Calculated properties

* MgPtZn in Pm: HISS N(E) within ~0.2 eV of EF 0.240 states/eV per atom
* La2Ru2GeSi in P4mm, at 8 GPa: r2SCAN volume per atom 20.0 Å³ per atom
* tetragonal CdZn2BeS4 in P-42m, #111: MACE-MPA-0 (machine-learned potential) E_form -0.79 eV/atom
* rock-salt BaTe in Fm-3m: PET-OMAD-S+D3(BJ) (machine-learned potential) volume per atom 40.0 Å³ per atom; vs lab value: volume = 42.62 Å³/atom (diffraction)